Computed values

Task: estimate the GGA-PBEsol result for Al8MoTi3 in Imm2 (under uniaxial strain of -3% in the [100] direction, other dimensions fixed).
Answer: mean distance to the closest neighbouring atom 2.658 angstrom, shortest Al–neighbor distance in the first coordination shell 2.612 angstrom and maximum first-shell Al–neighbour separation r_max 2.879 angstrom

Q: What does GGA-PBEsol give for CoCdO2 in R-3m ((0001) in-plane biaxial strain of +3.6%)?
A: The ⟨v_F⟩ is 0.572 10⁵ m/s, the spin polarisation in the vicinity of the Fermi level is -98.54 % and the maximum local spin moment is 2.517 μ_B.

Q: What does MACE-MPA-0 (machine-learned potential) give for NdCsTe2 in R-3m?
A: The mean atomic volume is 42.9 A^3/atom.
Measurements on it find a volume of 40.78 Å³/atom (diffraction).

Q: What does r2SCAN+rVV10 give for Ta2SrBa3O9 in P-3m1 (remark: doubtful: the result may have an error that comes from the set-up or the analysis)?
A: The average electron effective mass is 0.69 m₀.